First-principles data

We ran TASK on Fe2Ga3 (P-3m1) and found that its DOS near E_F (about ±0.2 eV) is 0.232 states/eV per atom, its spin polarization near E_F is -24.37 % and its maximum site-projected spin moment is 2.526 μB.

We ran HSE06+D3(BJ) on Ti3S4SeTe (P3m1) (on the lattice of Hf3S4SeTe) and found that its computed band-gap energy is 0.00 eV.

When V5MnFe4 (P4/mmm) (+1.5% biaxial strain in the (001) plane) is calculated with GGA-PBEsol, the DOS near E_F (about ±0.2 eV) is 1.201 states/eV per atom, the spin polarization near E_F is 55.68 %, the maximum site-projected spin moment is 0.914 μB, the strain energy E_s is 4.725 meV/atom and the mean in-plane normal stress in the tension-positive convention is 4.320 GPa.

We ran HSE on PbZrO3 (Amm2) (+0.75% uniaxial strain along [001]) and found that its a is 4.122 Å, its cell parameter along the b axis is 5.866 Å, its unit-cell edge length c is 6.059 Å, its crystallographic density D_x is 7.854 g/cm3, its mean NN distance is 2.090 Å and its shortest Zr–X distance (X in the first shell) is 2.011 Å. In experiments on PbZrO3 (Amm2), a = 4.134, b = 5.89, c = 5.897 Å (diffraction, on the paper's own axes). In experiments on unstrained PbZrO3 (Pbam), the density is 8.3 g/cm³.

We ran rev-vdW-DF2 on Ta2Se5 (Pmmn) (-1% biaxial strain in the (001) plane) and found that its computed band-gap energy is 0.69 eV.

When SnPb4S2Te3 (I4mm) is calculated with r²SCAN, the formation energy per atom is -0.48 eV per atom.

When Cr8Ru (I4/mmm) (+3% biaxial strain in the (001) plane, other dimensions held) is calculated with GGA-PBEsol, the DOS near E_F (about ±0.2 eV) is 1.069 states/eV per atom, the strain energy E_s is 40.03 meV/atom and the mean in-plane normal stress in the tension-positive convention is 17.64 GPa.

We ran PET-MAD-S 1.6 (machine-learned potential) on Ga7AlP2Sb6 (R3m) (remark: without LO-TO splitting) and found that its highest Γ-point phonon frequency is 430 cm^-1.